formula & space group & case & method & remark & result & lab value \\
\hline
ordered Cs$_3$OI$_{0.5}$Cl$_{0.5}$ & No. 187 & - & SevenNet-l3i5 (machine-learned potential) & - & polycrystalline shear modulus in the Voigt-Reuss-Hill approximation 3.35 GPa; Young's modulus (Voigt–Reuss–Hill average) 9.29 GPa; ω$_{max}$(Γ) of the simulation cell 247.0 cm^-1; ν$_{VRH}$ 0.389 & - \\
BiSb3Se4Te2 & P1 & Pb substituting for Sb (site 1 of 3), 1 in 9 & PBE+D3(BJ) & - & theoretical largest E$_g$ near the Fermi energy 0.324 eV; theoretical highest occupied to lowest unoccupied eigenvalue gap 0.000 eV & - \\
Pb4Sn4S4Te3Se & R3m & - & PBEsol & - & atomic volume 28 Å^3/atom & - \\
ordered CdTe$_{0.75}$Se$_{0.25}$ & No. 215 & - & Stillinger-Weber (force field) & - & atomic volume 32 Å^3/atom & - \\
ordered Si$_{0.5}$Ge$_{0.5}$ & No. 1 & H$_{i}^{0}$ center, in the germanium-rich limit, using a cell of 36 atoms & LDA & doubtful: it includes the strain energy of another functional's geometry & defect formation enthalpy ΔH$_f$ 0.8 eV & - \\
TiMo2WGe8 & Pm & - & PBE+rVV10L & doubtful: it includes the strain energy of another functional's geometry & enthalpy of formation -0.2 eV atom⁻¹ & - \\
Cd2SSe & P3m1 & - & MS2 & - & theoretical electronic band gap 1.1 eV & - \\
AlPS$_2$Se$_2$ & No. 81 & Al$_{P}^{0}$ center, supercell size: 24 atoms, reference: pure elements & PBE+D3(BJ) & - & defect formation enthalpy ΔH$_f$ 0.4 eV & - \\
4H-elemental silver(0001) surface & - & 4.7 Å thick film & LDA & doubtful & workfunction 5.1 eV & Ag (Fm-3m): work function = 4.52 eV \\
rock-salt BaO & Fm-3m & (110) surface, 7.8 Å film & PBEsol & - & IP 2.8 eV & BaO (Fm-3m): ionisation energy = 5 eV (photoemission threshold) \\
BiSb$_3$SeTe$_5$ & No. 8 & - & B3LYP & - & theoretical largest E$_g$ near the Fermi energy 0.790 eV; theoretical highest occupied to lowest unoccupied eigenvalue gap 0.790 eV & - \\
cooperite (platinum monosulfide) & - & P$_{S}$ center, doped with 6.25% phosphorus & r²SCAN & - & lattice parameter a 3.488 Å; unit-cell parameter c 6.147 Å; average of the 4 shortest interatomic distances from the doping site 2.295 Å; relative change in volume per atom 0.107 % & - \\
rutile-type molybdenum dioxide(0 0 1) surface & - & 4.0 Å thick film & PBEsol & - & specific surface energy 1.8 J/m^2 & - \\
ordered Mg$_{0.5}$Zn$_{0.5}$Te(11$\bar{2}$0) surface & No. 156 & 11.0 Å thick film & PBEsol & - & IP 5.5 eV & - \\
Hf3As2S3 & P-62m & (10-10) surface, 18.6 Å film & PW91 & - & theoretical electronic band gap 0.0 eV & - \\
TaW & Cmme & (010) surface, 4.6 Å film & PBEsol & - & specific surface energy 3.1 J/m^2 & - \\
cubic potassium antimonide & - & - & HSE06 & - & theoretical electronic band gap 1.9 eV & band gap = 1.4 eV (cubic, p-type photocathode) \\
RbTlSnF6 & P3m1 & - & PBE & - & atomic volume 18 Å^3/atom & - \\
alpha-Al2O3 & R-3c & - & PBE & - & lattice parameter a 4.800 Å; unit-cell parameter c 13.10 Å; ρ 3.888 g/cm3; nearest-neighbor distance averaged over all atoms 1.872 Å; minimum atomic pair distance r$_{min}$ 1.872 Å & a = 4.759 Å (α (corundum)), density = 3950 kg/m³, or 3.95 g/cm³ (fiber FP) \\
rock-salt thallium(I) bromide(1 1 0) surface & No. 225 & 9.3 Å thick film & HSE06@PBE & - & theoretical minimum direct band gap 3.448 eV & bulk TlBr (Pm-3m): smallest direct gap = 3.05 eV (optical) \\
PtPdGeSi & No. 31 & - & PBEsol & - & enthalpy of formation -0.6 eV atom⁻¹ & - \\
epsilon-manganese metal(0001) surface & - & 16.1 Å thick film & PET-OMAD-S (machine-learned potential) & - & specific surface energy 3.1 J/m^2 & - \\
Hf2GeSiO8 & I-4 & neutral O vacancy (next to 1 Ge), 24-atom cell & PBE0@PBE & - & theoretical largest E$_g$ near the Fermi energy 5.139 eV; theoretical highest occupied to lowest unoccupied eigenvalue gap 5.139 eV & - \\
TiIrO4 & - & (100) film, about 10 Å thick ({110} on the underlying tetragonal axes), with Se for the outermost O & PBE & - & DOS within ~0.2 eV of E$_F$ 0.604 states/eV per atom & - \\